Computed values

When undoped Si (4-layer polytype, P63/mmc) is measured, the band gap is 1.2 eV (optical transmission). HSE06 hybrid DFT predicts that Te substituting for Si in hexagonal diamond Si (P63/mmc) (1 in 72) has a calculated largest eigenvalue gap in the neighborhood of the Fermi level of 0.609 eV. PET-OMat-S (machine-learned potential) gives the (101) Ti5TaIn4 surface (No. 123) (slab thickness = 11.7 Å) an E_surf of 1.44 J/m2. GGA-PBEsol gives a thin film exposing the (11-20) face of Fe3CoNi (about 7 Å thick, with aluminum in place of the outermost iron) a net spin moment of 1.24 μ_B/atom. optB88-vdW predicts that NbCrN (No. 129) (remark: doubtful: it includes the strain energy of another functional's geometry) has a formation energy from the elements of -1.02 eV per atom. PET-MAD-S 1.6+D3(BJ) (machine-learned potential) predicts that the (111) Fr2PdBr6 surface (No. 225) (slab thickness = 12.4 Å) has an E_surf of 0.21 J/m2. r2SCAN meta-GGA predicts that Ni substituting for Al (11-fold site) in Fe5Al8 (I-43m) (1 in 16) has an electronic density of states near the Fermi level (within about 0.4 eV) of 0.429 states/eV per atom, a degree of spin polarisation around E_F of -52.51 %, a total magnetic moment per cell of 18.79 Bohr magnetons and a maximum site-projected spin moment of 2.592 Bohr magnetons. GGA-PBEsol predicts that the (100) In5P4As surface (No. 82) (slab thickness = 9.3 Å) has an E_vac − E_CBM of 3.78 eV. rVV10 predicts that Ga substituting for Pd in BaPdCl4 (Pbcn) (1 in 4) (remark: doubtful: it includes the strain energy of another functional's geometry) has an energy of substitution of -0.46 eV. GGA-PBEsol gives the (100) UPtGe surface (No. 44) (slab thickness = 4.3 Å) an E_vac − E_F of 4.07 eV. HSE06 hybrid DFT gives the (100) Pb3Sn2SeTe4 surface (No. 44) (slab thickness = 8.9 Å) a mean nearest-neighbour (NN) spacing of 2.939 Å, an extent of the slab's atomic coordinates along the surface normal of 6.921 Å and a shortest interatomic distance of 2.728 Å. WC predicts that the (11-20) LiBaP surface (No. 187) (slab thickness = 17.5 Å) has an IP of 2.19 eV. GGA-PBEsol gives NaLiNb2Te4 (C2/m) a volume per atom of 23.3 Å³ per atom. GGA-PBEsol gives Ca4SnGeTe6 (No. 12) (remark: doubtful) a mean high-frequency relative permittivity of 12.88 and a directionally averaged long-wavelength refractive index of 3.588. PET-OMat-S (machine-learned potential) predicts that Ti3WNi2 (No. 123) has a VRH shear modulus G of 50.93 GPa, a Young's modulus (Voigt–Reuss–Hill average) of 137.9 GPa, a second-order elastic constant C11 of 219.6 GPa, a second-order elastic constant C12 of 162.3 GPa, a second-order elastic constant C13 of 107.2 GPa and a second-order elastic constant C33 of 227.8 GPa. r2SCAN meta-GGA predicts that the (0001) Ni2ZnAl2 surface (No. 164) (slab thickness = 9.7 Å) has an E_surf of 1.77 J/m2. HSE06+D3(BJ) predicts that an arsenic-for-selenium substitution (As_Se) (site 3 of 4) in Ti2WMoSe8 (No. 44) (1 in every 16 substituted) has an electronic density of states near the Fermi level (within about 0.4 eV) of 0.162 states/eV per atom.